Crystal & Space group & Case & Theory & Result & lab value \\
\hline
LiLu4FeO8 & Cmmm & - & PBE+U & cell length a 5.204 Å; lattice parameter b 11.64 Å; c 5.191 Å & - \\
6H-SiC & - & - & GGA-PBEsol & cell length a 3.079 Å; c 15.11 Å; D$_{calc}$ 3.221 g/cc; ⟨d$_{NN}$⟩ 1.885 Å & a = 3.08, c = 15.11 Å (α, hexagonal, 300 K), density 3.22 g/cm³ (6H, ceramic, hot pressed, 92% 6H with minor other polytypes, minimal porosity) \\
1T-SnSe2 & P-3m1 & +2.4% biaxial strain in the (0001) plane & PBE+D3(BJ) & cell length a 3.927 Å; c 5.816 Å; D$_{calc}$ 5.916 g/cc; ⟨d$_{NN}$⟩ 2.753 Å; shortest center-to-vertex distance in the Sn coordination polyhedron 2.753 Å; longest center-to-vertex distance in the Sn coordination polyhedron 2.753 Å & unstrained SnSe2 (P-3m1): a = 3.811, c = 6.137 Å (powder X-ray diffraction); unstrained SnSe2 (trigonal, P-3m1): density 6.01 g/cm³ \\
ordered Ta$_{0.25}$Nb$_{0.75}$N & Pm & -0.5% strain applied along the [010] axis & GGA-PBE & cell length a 5.665 Å; lattice parameter b 3.208 Å; c 5.742 Å; D$_{calc}$ 8.206 g/cc; ⟨d$_{NN}$⟩ 2.052 Å & - \\
Tl-2201 (Tl$_2$Ba$_2$CuO$_6$) & I4/mmm & - & GGA-PBE & cell length a 3.905 Å; c 23.82 Å; D$_{calc}$ 7.708 g/cc; ⟨d$_{NN}$⟩ 2.140 Å & a = 3.87, c = 23.24 Å (tetragonal), density 8.06 g/cm³ \\
TaMoS$_3$Se & P3m1 & biaxial ε$_∥$ = +3%, (0001) plane & PBE+D3(BJ) & cell length a 3.357 Å; c 12.02 Å; D$_{calc}$ 6.397 g/cc; ⟨d$_{NN}$⟩ 2.478 Å; shortest center-to-vertex distance in the Ta coordination polyhedron 2.480 Å; longest center-to-vertex distance in the Ta coordination polyhedron 2.482 Å & - \\
TaMnIrAl & F$\bar{4}$3m & - & DFT-LDA & cell length a 6.010 Å; D$_{calc}$ 13.92 g/cc; ⟨d$_{NN}$⟩ 2.602 Å & - \\
Ba$_2$BiTaO$_6$ & C2/m & - & GGA-PBEsol & cell length a 10.40 Å; lattice parameter b 6.011 Å; c 6.090 Å; D$_{calc}$ 8.122 g/cc; ⟨d$_{NN}$⟩ 2.160 Å; β (conventional cell) 125.2 degrees & - \\
MnFePt$_2$Ni$_4$ & C2/m & +0.75% strain applied along the [001] axis & GGA-PBE & cell length a 8.979 Å; lattice parameter b 5.315 Å; c 5.253 Å; D$_{calc}$ 12.01 g/cc; ⟨d$_{NN}$⟩ 2.609 Å; shortest center-to-vertex distance in the Fe coordination polyhedron 2.609 Å & - \\
rutile NbO$_2$ & - & pressurized to 2 GPa & r²SCAN & cell length a 4.932 Å; c 2.881 Å; D$_{calc}$ 5.919 g/cc; ⟨d$_{NN}$⟩ 1.998 Å; shortest center-to-vertex distance in the Nb coordination polyhedron 1.998 Å; longest center-to-vertex distance in the Nb coordination polyhedron 2.072 Å & NbO2 (C4 (rutile type), P42/mnm) at ambient pressure: a = 4.82, c = 2.98 Å; NbO2 (rutile type, P42/mnm) at ambient pressure: density 5.9 g/cm³ \\
SrMnSi$_2$ & I4/mmm & - & GGA-PBE & cell length a 3.843 Å; c 23.11 Å; D$_{calc}$ 3.868 g/cc; ⟨d$_{NN}$⟩ 2.658 Å; shortest center-to-vertex distance in the Sr coordination polyhedron 3.224 Å; longest center-to-vertex distance in the Sr coordination polyhedron 3.843 Å & - \\
Ta$_4$Nb$_2$N$_3$ & Cm & biaxial ε$_∥$ = +2%, (001) plane & r²SCAN & cell length a 5.412 Å; lattice parameter b 9.347 Å; c 4.873 Å; D$_{calc}$ 12.82 g/cc; ⟨d$_{NN}$⟩ 2.165 Å; shortest center-to-vertex distance in the Ta coordination polyhedron 2.159 Å & - \\
AgAlOSe & Pmm2 & - & PBE+D3(BJ) & cell length a 2.906 Å; lattice parameter b 5.196 Å; c 6.313 Å; D$_{calc}$ 4.004 g/cc; ⟨d$_{NN}$⟩ 2.168 Å; shortest center-to-vertex distance in the Ag coordination polyhedron 2.624 Å & - \\
YHF & F$\bar{4}$3m & pressurized to 8 GPa & GGA-PBE & cell length a 5.274 Å; D$_{calc}$ 4.933 g/cc; ⟨d$_{NN}$⟩ 2.284 Å; shortest center-to-vertex distance in the F coordination polyhedron 2.284 Å; longest center-to-vertex distance in the F coordination polyhedron 2.284 Å; volume change -7.301 % & - \\
Ag2CuSn & Pmm2 & -0.5% uniaxial strain along [001] & r²SCAN & cell length a 4.628 Å; lattice parameter b 6.025 Å; c 4.970 Å; D$_{calc}$ 9.537 g/cc; ⟨d$_{NN}$⟩ 2.837 Å; shortest center-to-vertex distance in the Cu coordination polyhedron 2.838 Å & - \\
Mn3Cd3O8 & C2/m & +0.75% uniaxial strain along [010] & GGA-PBEsol & cell length a 10.80 Å; lattice parameter b 5.892 Å; c 6.291 Å; D$_{calc}$ 6.226 g/cc; ⟨d$_{NN}$⟩ 1.990 Å; shortest center-to-vertex distance in the O coordination polyhedron 1.910 Å & - \\
Pb$_4$SnSeTe$_4$ & R3m & - & GGA-PBE & cell length a 4.571 Å; c 56.05 Å; D$_{calc}$ 7.548 g/cc; ⟨d$_{NN}$⟩ 3.201 Å & - \\
rock salt AlN & - & pressurized to 6 GPa & GGA-PBEsol & cell length a 4.016 Å; D$_{calc}$ 4.205 g/cc; ⟨d$_{NN}$⟩ 2.008 Å; shortest center-to-vertex distance in the N coordination polyhedron 2.008 Å; longest center-to-vertex distance in the N coordination polyhedron 2.008 Å; volume change -2.155 % & AlN (hexagonal, P63mc) at ambient pressure: density 3.26 g/cm³ (theoretical); AlN (rock salt (B1), Fm-3m) at ambient pressure: a = 4.043 Å \\
ordered Ge$_{0.125}$Si$_{0.875}$ & Pmm2 & - & GGA-PBE & cell length a 3.892 Å; lattice parameter b 7.780 Å; c 5.498 Å; D$_{calc}$ 2.685 g/cc; ⟨d$_{NN}$⟩ 2.373 Å & - \\
ordered Nb$_{0.5}$Ta$_{0.5}$W & P2/m & biaxial ε$_∥$ = -2.4%, (001) plane & r²SCAN & cell length a 2.738 Å; lattice parameter b 4.445 Å; c 5.500 Å; D$_{calc}$ 16.09 g/cc; ⟨d$_{NN}$⟩ 2.738 Å; shortest center-to-vertex distance in the W coordination polyhedron 2.738 Å & - \\
Ta$_2$Nb$_4$CN$_2$ & C2 & +0.5% strain applied along the [001] axis & r²SCAN & cell length a 5.329 Å; lattice parameter b 9.234 Å; c 4.972 Å; D$_{calc}$ 10.50 g/cc; ⟨d$_{NN}$⟩ 2.166 Å; shortest center-to-vertex distance in the Nb coordination polyhedron 2.170 Å & - \\
ordered WS$_{0.5}$Se$_{1.5}$ & Pmn2$_1$ & biaxial ε$_∥$ = -0.75%, (001) plane & PBE+D3(BJ) & cell length a 3.224 Å; lattice parameter b 5.580 Å; c 12.70 Å; D$_{calc}$ 9.257 g/cc; ⟨d$_{NN}$⟩ 2.467 Å; shortest center-to-vertex distance in the W coordination polyhedron 2.402 Å & - \\
ordered PbS$_{0.25}$Se$_{0.75}$ & P4/mmm & -4.5% strain applied along the [001] axis & GGA-PBEsol & cell length a 4.287 Å; c 11.59 Å; D$_{calc}$ 8.556 g/cc; ⟨d$_{NN}$⟩ 2.882 Å; shortest center-to-vertex distance in the Pb coordination polyhedron 2.839 Å; longest center-to-vertex distance in the Pb coordination polyhedron 3.032 Å & - \\
LiGd$_5$Te$_8$ & I$\bar{4}$ & - & PBE+U & cell length a 9.350 Å; c 9.506 Å & - \\